Calculated properties

formula & symmetry & measured & method & bulk modulus [GPa] \\
\hline
Cu2Se & Pca21 & - & r2SCAN+rVV10 & 50 \\
orthorhombic GeB$_3$ & Imma, No. 74 & - & r2SCAN & 152 \\
monoclinic silver hexathiohypodiphosphate & P2$_1$/c, No. 14 & - & r2SCAN & 32 \\
ReAl2 & I4/mmm & - & r2SCAN & 187 \\
rhombohedral MgGe$_4$Se$_2$ & R-3m, No. 166 & - & r2SCAN+rVV10 & 66 \\
monoclinic AlNOF$_4$ & P2$_1$, No. 4 & - & r2SCAN+rVV10 & 47 \\
C49 titanium disilicide & Cmcm, No. 63 & TiSi2 (Fddd): bulk modulus 148.9 GPa (single crystal, Hill average of Nakamura's measured elastic constants) & r2SCAN+rVV10 & 138 \\
rhombohedral Hf$_2$AsSe$_2$ & R-3m, No. 166 & - & r2SCAN+D4 & 43 \\